Calculated properties

A nanosheet of BiSb3Se6 (Cm) (2 layers) was studied in LDA, where its computed minimum direct band gap equals 0.370 eV.
A sheet of HfTiS2Se2 (Pm) (2 layers) was studied in PBE (remark: doubtful), where its work function Φ equals 5.3 eV.
InGa3Se4 (P3m1) was studied in PBE+D3(BJ), where its computed widest DOS gap near the Fermi level E_F equals 0.595 eV and its computed highest occupied to lowest unoccupied eigenvalue gap equals 0.595 eV.
Within HSE06@PBE, the (11-20) surface of SnGeSTe (R3m) (8.2 Å film) is found to have an ionization potential of 4.9 eV.
Within LDA, ScZnAlO4 (R3m) is found to have a formation energy from the elements of -2.8 eV per atom.
Te4Se5 (P1) was studied in PBEsol, where its formation energy from the elements equals 0.0 eV per atom.
MgZnCd4O6 (Cm) was studied in PBEsol, where its avg. distance from Zn to its 4 NNs equals 1.972 Å and its avg. distance from Cd to its 4 NNs equals 2.204 Å.
An aluminum-on-germanium substitution (AlGe) (site 3 of 4) in Ge2SiN4 (Pm) (1 in 12) was studied in r2SCAN (remark: doubtful: the moment doesn't fit the electron count, so bands are partly filled on this k-mesh), where its net spin magnetic moment per cell equals 0.862 μ_B and its maximum site-projected spin moment equals 0.168 μ_B.
LiFeSSe(11-20) (P3m1) (8.8 Å film) was studied in LDA (remark: doubtful), where its work function Φ equals 4.4 eV.
I substituting for Se in Pb2SeTe (R-3m) (1 in 7) was studied in rev-vdW-DF2, where its computed widest DOS gap near the Fermi level E_F equals 0.681 eV and its computed highest occupied to lowest unoccupied eigenvalue gap equals 0.000 eV. Measurements on undoped PbSe0.5Te0.5 (alloy, Fm-3m) find a band gap of 0.3 eV (300 K, optical gap).
Within MACE-MPA-0 (machine-learned potential), In4GaTe5(1 0 0) (C2/m) (18.6 Å film) is found to have a surface energy σ of 0.2 J/m^2.
Within r²SCAN+D3(BJ), an arsenic-on-sulfur substitution (AsS) (site 5 of 6) in WTiMoS6 (P3m1) (4.17% As) is found to have an electronic density of states near the Fermi level (within about 0.4 eV) of 0.274 states/eV per atom.
A neutral Si vacancy (site 2 of 2) in alpha-Si3N4 (P31c) (28-atom cell, N-rich) was studied in PBEsol (remark: doubtful: it includes the strain energy of another functional's geometry), where its formation enthalpy equals 9.0 eV.
Within PBEsol, MnRuP2(0 0 1) (P2_1/m) (6.0 Å film) (remark: doubtful) is found to have a mean NN distance of 2.269 Å, a film thickness t from the outermost nuclear positions of 5.239 Å and a shortest nearest-neighbor distance of 2.236 Å.
A bismuth-on-silicon substitution (BiSi) in beta-silicon carbide (1 in 16) was studied in PBE+D3(BJ) (remark: doubtful: it includes the strain energy of another functional's geometry), where its substitutional energy equals 6.0 eV.
Within r2SCAN, a ruthenium-on-niobium substitution (RuNb) in rhombohedral potassium niobate (R3m) (1 in 7) is found to have a substitutional energy of 7.1 eV.